Calculated properties

[TPSS] tetragonal ordered TiPtGe0.5Si0.5 (space group P-4m2), ε_biax = -1.2% in the (001) plane: calculated band gap = 0.89 eV
[HSE06+D3(BJ)] Ge2Sn3S4Se6 (space group P3m1): electron effective mass = 0.42 m_e
[SOGGA] monoclinic Pt2AgAu (space group P2/m), +2% biaxial (001) strain at constant perpendicular cell length: lowest optical phonon at the zone centre (negative if imaginary) = 72.73 cm⁻¹
[OFR2] monoclinic Lu4O4HF3 (space group Pm) (remark: doubtful: it includes the strain energy of another functional's geometry): energy of mixing from LuOH and LuOF in the R-3m structure = 6.936 meV/atom
[r²SCAN+SOC] monoclinic Pd2Cl5F3 (space group Cm): energy of mixing from PdF4 and PdCl4 in the I41md structure = -2.872 meV/atom
[TPSSh] rhombohedral K3YI6 (space group R-3): calculated band gap = 4.40 eV
[DFT (r2SCAN)] tetragonal ordered In0.5Al0.5Ge (space group P4/mmm): density of states within about 0.2 eV of the Fermi level = 0.375 states/eV per atom, mean Fermi velocity = 11.02 10⁵ m/s, Drude plasma energy (mean over directions) = 8.773 eV, Drude plasma energy (in the basal plane) = 9.920 eV, Drude plasma energy (along c) = 5.837 eV, resistivity times mean free path, ρλ (mean over directions) = 8.595 10⁻¹⁶ Ω m²
[hybrid DFT (HSE06)] orthorhombic TaIr (space group Cmmm): calculated band gap = 0.00 eV
[MACE-MPA-0+D3(BJ) (machine-learned potential)] CsRbNaIrCl6 (space group F-43m): volume = 26.8 Å³/atom
[DFT (r2SCAN)] MgLu2Ag (space group Fm-3m): electrons' mean free path at 300 K = 5.040 nm
[OFR2] orthorhombic ordered ScSi0.5Ge0.5 (space group Amm2): volume = 18.3 Å³/atom
[DFT-PBEsol] M-yttrium tantalate (space group C2/c), under 3 GPa (remark: without LO-TO splitting): highest zone-center phonon = 813 cm-1 [experimental value: YTaO4 (C2/c) at ambient pressure: highest zone-centre phonon 825 cm⁻¹ (powder, Raman at room temperature)]
[hybrid DFT (HSE06)] cubic Nb3CrC4 (space group Pm-3m), +2% biaxial (001) strain at constant perpendicular cell length: lowest optical phonon at the zone centre (negative if imaginary) = 187.7 cm⁻¹
[PET-OMAD-S (machine-learned potential)] HfIrPdIn (space group F-43m): lowest optical phonon at the zone centre (negative if imaginary) = 89.11 cm⁻¹
[optB88-vdW] tetragonal HfIn2Tl (space group I-4m2): lowest optical phonon at the zone centre (negative if imaginary) = 41.10 cm⁻¹
[hybrid DFT (HSE06)] cubic ZrFe4Pd (space group F-43m): density of states within about 0.2 eV of the Fermi level = 0.474 states/eV per atom, spin polarisation near the Fermi level = -26.54 %, largest spin moment on one atom = 3.023 μB
[DFT-PBEsol] monoclinic LaAlSeS (space group Pm): volume = 22.1 Å³/atom
[DFT (r2SCAN)] tetragonal NaHgSbS4 (space group I-4), in the NaHgPS4 lattice: lowest optical phonon at the zone centre (negative if imaginary) = 39.11 cm⁻¹, mean electronic relative permittivity = 4.977, long-wavelength refractive index (mean over directions) = 2.231, birefringence (extraordinary less ordinary index) = -0.051
[r²SCAN+rVV10] Ta2Si (space group I4/mcm), +1.2% biaxial strain in the (110) plane: calculated band gap = 0.00 eV [experimental value: unstrained Ta2Si (I4/mcm): band gap 0 eV (metallic, no gap)]
[CHGNet 0.3.0+D3(BJ) (machine-learned potential)] monoclinic BiSbGeO5 (space group Cm), uniaxial strain ε = +0.8% along [001]: energy relative to the unstrained cell = 0.250 meV/atom, uniaxial stress, positive in tension = 0.678 GPa
[DFT (r2SCAN)] triclinic ordered Pt5Si0.5Ge0.5 (space group P-1): volume = 15.4 Å³/atom
[BEEF-vdW] orthorhombic KH2I (space group Pmmn) (remark: doubtful: it relaxed to a cell whose proportions differ from the given one's by over 8%): hole mass (harmonic mean over directions) = 1.730 m_e
[DFT-PBEsol] tetragonal ordered In0.2Al0.8Sb (space group I-4m2), ε_biax = -0.8% in the (001) plane (remark: doubtful): static dielectric constant = 14.2
[DFT-PBEsol] tetragonal ordered MgS0.8Te0.2 (space group I-4m2): hole mass (harmonic mean over directions) = 0.609 m_e, shear modulus (Hill average) = 15.75 GPa, Young's modulus (Hill average) = 42.98 GPa, elastic constant C11 = 82.42 GPa, elastic constant C12 = 32.94 GPa